DFT results

At the PBE level, NaBF4 in I-42m shows a heat of formation of -2.94 eV/atom. Experiment gives NaBF4 (Cmcm) a formation enthalpy of -1843 kJ/mol, or -3.184 eV/atom (298 K, reaction calorimetry).
According to r²SCAN, ScNi2Si3 in I4/mmm has a heat of formation of -0.68 eV/atom.
At the r²SCAN level, Hf3PtN in P4/nmm shows a heat of formation of -1.19 eV/atom.
At the r2SCANh level, SrTiO3 in R-3 shows a heat of formation of -3.35 eV/atom. In experiments on SrTiO3 (Pm-3m), the formation enthalpy is -398.9 kcal/mol.
According to r²SCAN, Pt2CuIn in P4/mmm has a heat of formation of -0.43 eV/atom.
According to HSEsol, Na3Tm5Ag2Te10 in P-3m1 has a heat of formation of -1.32 eV/atom.
According to r²SCAN, YNi4Mn3O12 in Im-3 has a heat of formation of -1.80 eV/atom.
According to PBE, RhAl5 in I4/mcm has a heat of formation of -0.43 eV/atom.